Simulation summary

With r2SCAN, we obtain for TaPtSi in Pnma a volume of 15 Å³ per atom.
Calculations on Tl2VCl3F3 in Fmm2 with r2SCAN yield a volume of 23 Å³ per atom.
Calculations on CuCdHgAlSe4 in I-4 with B3PW91 yield a volume of 25 Å³ per atom.
Calculations on In8Sn3 in C2/m with PBEsol yield a volume of 26 Å³ per atom.
With PBEsol, we obtain for Mg3YScCo2 in C2/m a volume of 20 Å³ per atom.
With SevenNet-0 (machine-learned potential), we obtain for Pb2OF2 in P42/nmc a volume of 21 Å³ per atom. When it is measured, the volume is 19.02 Å³/atom (diffraction).
With PET-MAD-S 1.6 (machine-learned potential), we obtain for AgTeF6 in Fm-3m a volume of 20 Å³ per atom.
With PET-OMAD-S (machine-learned potential), we obtain for Hg6TeSSe4 in Cm a volume of 29 Å³ per atom.
With r2SCAN, we obtain for Ti3Al in Pmmn a volume of 17 Å³ per atom. Experiment gives Ti3Al (P63/mmc) a volume of 16.72 Å³/atom (300 K, diffraction).
With r2SCAN+D3(BJ), we obtain for Ga2S5 in C2/m a volume of 21 Å³ per atom.
With r2SCAN, we obtain for Be2Cu4SiGeSe8 in Imm2 a volume of 20 Å³ per atom.
Calculations on NaH3Si2O6 in Fdd2 with MACE-MPA-0 (machine-learned potential) yield a volume of 11 Å³ per atom. In the lab, it shows a volume of 10.89 Å³/atom (diffraction).
With PBEsol, we obtain for Y4Zr4BiSb3 in Amm2 a volume of 25 Å³ per atom.
Calculations on ZnBi2F12 in P-1 with SevenNet-0+D3(BJ) (machine-learned potential) yield a volume of 15 Å³ per atom.
Calculations on CuAgAu2In2Al2Te8 in C2 with r2SCAN yield a volume of 31 Å³ per atom.
Calculations on W3Al8 in C2/m with PET-MAD-S 1.6 (machine-learned potential) yield a volume of 15 Å³ per atom.
Calculations on YMn4Si2 in Cmmm with PBEsol yield a volume of 13 Å³ per atom.
With r2SCAN, we obtain for Ti2MnFe in Fm-3m (remark: doubtful) a volume of 13 Å³ per atom.
Calculations on Y5Fe2 in C2/c with MACE-MPA-0 (machine-learned potential) yield a volume of 25 Å³ per atom.
With r2SCAN, we obtain for ScZr8 in I4/mmm a volume of 23 Å³ per atom.
Calculations on B2NP in Pmc21 with PBEsol yield a volume of 9 Å³ per atom.
With PBEsol, we obtain for Ba2Sr2N2FBr in P2/m a volume of 23 Å³ per atom.
With r2SCAN, we obtain for Sn4BiP2 in C2/m a volume of 26 Å³ per atom.
With PBEsol, we obtain for LiTbSe2 in R-3m a volume of 22 Å³ per atom.